Computed values

Within MACE-MPA-0 (machine-learned potential), Al6SbAs5 [Cm] is found to have a formation energy of -0.19 eV/atom. Within LDA, Mg3HgSSe3 [Amm2] is found to have a transverse speed of sound in a polycrystal of 1.762 km/s and an elastic Debye temperature of 202.1 K. Within r²SCAN, Mg2Zn3CdO6 [P1] is found to have a formation energy of -1.94 eV/atom. FeAuNi [I4mm] was studied in GGA-PBEsol (remark: without LO-TO splitting), where its highest zone-center phonon frequency equals 256 cm-1. Within HSE06, PdNiO2 [R-3m] (ε_biax = +0.5% in the (0001) plane) (remark: without LO-TO splitting) is found to have a highest zone-center phonon frequency of 644 cm-1. A15 V3Ir (+1.5% [001] uniaxial strain) was studied in r²SCAN (remark: without LO-TO splitting), where its highest zone-center phonon frequency equals 343 cm-1. Within HSE06, AgCuGa2O4 [P-6m2] is found to have a formation energy of -1.36 eV/atom. Within r²SCAN, NbRhAl2 [P4/mmm] is found to have a density of states within about 0.2 eV of the Fermi level of 0.356 states/eV per atom, a mean Fermi velocity of 5.201 10⁵ m/s, a shear modulus (Hill average) of 92.85 GPa, a Young's modulus (Hill average) of 237.2 GPa, an elastic constant C11 of 311.5 GPa and an elastic constant C12 of 103.9 GPa. Within HSE12s, InGaSe2 [Pmn21] is found to have a theoretical smallest direct gap of 2.015 eV. Within GGA-PBEsol, MgSc2HfN4 [P2/m] (remark: without LO-TO splitting) is found to have a highest zone-center phonon frequency of 671 cm-1. Within GGA-PBEsol, Mg3V2O8 [Cmce] (+0.5% biaxial strain in the (001) plane) is found to have a static dielectric constant of 9.6. As measured, unstrained Mg3V2O8 (orthorhombic, Cmce) has a static permittivity of 9.1 (ceramic, microwave frequency, sintered at 1050 C). LiAg2NbSeS3 [Cm] was studied in GGA-PBEsol, where its static dielectric constant equals 5.2. SiS2 [Pnnm] was studied in HISS, where its volume equals 16.7 Å³/atom. In the lab, SiS2 (I-42d) shows a volume of 21.34 Å³/atom (diffraction). WCu3 [P6_3/mmc] (cell parameters taken from WIr3) was studied in GGA-PBEsol, where its phonon-limited resistivity at 300 K equals 73.0 μΩ cm. Within r²SCAN, BeLi2SnS4 [I-4] (remark: without LO-TO splitting) is found to have a highest zone-center phonon frequency of 509 cm-1. Within PET-MAD-S 1.6+D3(BJ) (machine-learned potential), γ-SeO2 [Pmc21] (remark: without LO-TO splitting) is found to have a highest zone-center phonon frequency of 926 cm-1. Au2AgZn [P4/mmm] (at 8 GPa) was studied in WC, where its density of states within about 0.2 eV of the Fermi level equals 0.262 states/eV per atom and its mean Fermi velocity equals 12.05 10⁵ m/s. InAl3Ga3P4Sb3 [Cm] was studied in GGA-PBEsol (remark: doubtful: the gap is so narrow that the bands may be inverted), where its mean electron effective mass equals 0.34 m_e. KRuF6 [R-3] was studied in r²SCAN, where its formation energy equals -2.36 eV/atom. Within r²SCAN, Sn5Si2C [P3m1] (at 2 GPa) is found to have a volume of 25.4 Å³/atom. Within GGA-PBEsol, Cd2ZnSe3 [I-4m2] (at 3 GPa) is found to have a volume of 25.0 Å³/atom. Cd4Al2PNO4 [Cm] was studied in r2SCAN+D3(BJ) (remark: doubtful), where its mean electronic relative permittivity equals 5.902 and its long-wavelength refractive index (mean over directions) equals 2.429. Within MACE-MPA-0 (machine-learned potential), MnP-type ZrTe [Pnma] is found to have a volume of 24.5 Å³/atom. In experiments on ZrTe (Pnma), the volume is 24.20 Å³/atom (293 K, diffraction). LaSi2NbO8 [I-4m2] (on the lattice of YSi2NbO8) was studied in HSE06, where its theoretical smallest direct gap equals 4.005 eV. Within LDA, AgCuZnGeTe4 [I-4] (-0.75% biaxial strain in the (001) plane) is found to have a density of states within about 0.2 eV of the Fermi level of 0.120 states/eV per atom. Within GGA-PBEsol, AgZnAsS4 [I-4] is found to have a lowest optical phonon at the zone centre (negative if imaginary) of 58.54 cm⁻¹, a mean electronic relative permittivity of 8.649, a long-wavelength refractive index (mean over directions) of 2.941 and a birefringence (extraordinary less ordinary index) of -0.022. ordered InP0.5Sb0.5 [I-42d] was studied in PET-OMat-S (machine-learned potential), where its elastic constant C44 equals 34.12 GPa, its Poisson's ratio (Hill average) equals 0.274, its Vickers hardness (empirical estimate) equals 3.704 GPa, its longitudinal speed of sound in a polycrystal equals 3.925 km/s, its transverse speed of sound in a polycrystal equals 2.191 km/s and its elastic Debye temperature equals 231.0 K. Within LDA, Sb3Se2 [R-3m] (ε_biax = -2.4% in the (0001) plane) (remark: without LO-TO splitting) is found to have a highest zone-center phonon frequency of 185 cm-1. Cs5F4Br [C2/m] was studied in HSE06, where its theoretical band gap equals 5.39 eV. InGa2BSb4 [R3m] was studied in r²SCAN, where its density equals 5.641 g/cm³, its mean distance to the nearest neighbour equals 2.543 Å, its lattice constant a equals 4.259 Å, its lattice constant c equals 42.28 Å and its mean distance from the Sb site to its first shell of neighbours equals 2.599 Å. NbSn [P213] was studied in r²SCAN, where its volume equals 20.2 Å³/atom. Within LDA, Ba2LaHfO6 [C2/m] is found to have a density of states within about 0.4 eV of the Fermi level of 0.901 states/eV per atom.